According to SCAN, sphene (CaTiSiO₅) [C2/c] has a bulk modulus K of 135 GPa. Experimentally, it has a bulk modulus of 131.4 GPa (titanite A2/a, isothermal, high-pressure A2/a phase, fit to data above 3.6 GPa, K' fixed at 4, high-pressure X-ray diffraction).
At the RPA level, tetragonal TlInSe2 [I4/mcm] (on the r2SCAN+rVV10 structure) shows a bulk modulus K of 30 GPa.
According to DFT (PBEsol), hexagonal VB₂ has a bulk modulus K of 301 GPa. Experiment gives VB2 (P6/mmm) a bulk modulus of 262 GPa (high-pressure X-ray diffraction).
At the r²SCAN+rVV10 level, rock-salt PdH shows a bulk modulus K of 196 GPa. Measurements on PdH (Fm-3m) find a bulk modulus of 159 GPa (X-ray diffraction to 100 GPa).
At the DFT-LDA level, karelianite (V₂O₃) shows a bulk modulus K of 258 GPa. When it is measured, the bulk modulus is 197 GPa (powder, synchrotron X-ray diffraction in helium to 18.9 GPa).
At the PET-OMat, Reuss's bound at 300 K, on a structure that the potential relaxed and DFT didn't level, NaCl-type YS shows a bulk modulus K of 85 GPa. In the lab, it shows a bulk modulus of 93 GPa (powder, high-pressure energy-dispersive XRD).
At the RPBE level, NaCrSi2O6 [C2/c] shows a bulk modulus K of 111 GPa. As measured, it has a bulk modulus of 134 GPa (with a fitted pressure derivative of 2.0, by high-pressure x-ray diffraction, on a single crystal).
At the B3LYP, Reuss's bound, as under hydrostatic pressure level, ReB₄ [P6₃/mmc] shows a bulk modulus K of 301 GPa.